Calculated properties

Compound, Symmetry, Case, experiment, Theory, Remark, Calculated band gap [eV]
Sb2Se3, "Pnma, No. 62", "2D sheet, 2 layers", bulk Sb2Se3 (Pnma): band gap 1.2 eV (300 K), DFT-LDA, -, 0.69
BaSrHfSnO6, I-4, -, -, GGA-PBE, -, 3.44
WSSe, R3m, "sheet, 3 layers", "WSSe (R3m): optical gap 1.84 eV (film, 1 layer, photoluminescence band centre)", rVV10, -, 0.21
monoclinic AlNbO4, "C2/m, No. 12", -, -, r2SCAN+SOC, -, 4.00
VSe, -, "(11-20) film, about 7 Å thick", -, GGA-PBEsol, not the ground state, 0.00
InI, "Cmcm, No. 63", "(010) surface, 18.6 Å film", -, HSE06@PBE, -, 1.92
ZnSiCS, -, "(11-20) thin film, about 8 Å thick (on the ordered crystal's own axes), with Te for the outermost S", -, GGA-PBEsol, -, 0.62
Pb2STe, "R-3m, No. 166", "(11-20) surface, 8.7 Å film", -, HSE, -, 1.64
Mg2CdZnO4, "P4mm, No. 99", "(110) surface, 8.8 Å film", -, GGA-PBE, -, 1.35
Ta2O5, Pmmn, -, Ta2O5 (phase not stated): band gap 4.0 eV (approximate), GGA-PBEsol, -, 2.27
Ga2AlN3, "Imm2, No. 44", "(010) surface, 9.5 Å film", "Ga2AlN3 (alloy, P63mc): band gap 4.09 eV (film, photoluminescence peak)", HSE06@PBE, -, 3.18
Sc2In3AlN6, "C2/m, No. 12", "(010) surface, 14.4 Å film", -, HSE, -, 1.24
zincblende SiGe, -, "(110) surface, 5.9 Å film, hydrogen-capped", "Si0.5Ge0.5 (alloy, amorphous): optical gap 1.45 eV (film, hydrogenated a-Si,Ge:H, about 50 at.% Ge, glow discharge, Tauc plot)", HSE06@PBE, -, 2.17
BiScSTe2, "R3m, No. 160", -, -, HSE, -, 0.84
HfSiO4, "Cmmm, No. 65", -, HfSiO4 (amorphous): band gap 6.0 eV, HSE06@PBE, -, 3.71
SnGe2SeTe2, P3m1, "(11-20) surface, 8.4 Å film", -, PW91, -, 0.72
Ti2CO, "R-3m, No. 166", "(11-20) surface, 9.0 Å film", -, PBEsol+U, -, 0.00
InGaSe2, -, sheet, -, PBE0@PBE, -, 3.32
Sb2S3, "R-3m, No. 166", -, "Sb2S3 (orthorhombic stibnite, Pnma): band gap 1.7 eV (single crystal, optical absorption)", DFT-LDA, doubtful: the gap is so narrow that the bands may be crossed or inverted, 0.12
CrTe, Fm-3m, "(001) surface, 8.6 Å film", "bulk CrTe (B8_1 (NiAs type), P63/mmc): band gap 0 eV (metallic, no gap)", GGA-PBE, -, 0.00
monoclinic InSe, "C2/m, No. 12", -, "InSe (phase not stated): band gap 1.3 eV (298 K, direct, bulk)", PBE+D3(BJ), -, 0.54
TiC2O6, "C222, No. 21", -, -, PBEsol+U, -, 2.85
Sb4Se3Te3, "C2/m, No. 12", -, Sb2Se1.5Te1.5 (alloy): optical gap 0.09 eV (optical properties), PBE+D3(BJ), -, 0.00
M'-type YTaO4, -, "(010) surface, 5.5 Å film", "bulk YTaO4 (P2/c): band gap 5.1 eV (powder, absorption edge and luminescence excitation)", GGA-PBEsol, -, 4.61
moganite (SiO2), -, "(001) surface, 13.7 Å film", "bulk SiO2 (amorphous, fused silica): band gap 8.7 eV", DFT-LDA, -, 2.08
CdI2-type MgI2, "P-3m1, No. 164", -, -, r²SCAN, -, 4.11
Sb4Se3SI4, "Pm, No. 6", -, -, HSE, -, 1.89
luzonite-type In3GaAs4, "P-43m, No. 215", -, "In0.75Ga0.25As (alloy, F-43m): band gap 0.57 eV (12 K, band-to-band photoluminescence peak)", r²SCAN, -, 0.20
Co4HfZrSi4, "C2/m, No. 12", "(010) surface, 7.4 Å film", -, RPBE, -, 0.00
ZrGe2SiO8, "Cmmm, No. 65", -, -, SCAN, -, 2.78
Si5C2Ge3, "I-4m2, No. 119", "(100) surface, 7.2 Å film", -, vdW-DF-cx, -, 0.00
Ti3Pb, "P63/mmc, No. 194", "(0001) surface, 7.1 Å film", -, r²SCAN, -, 0.00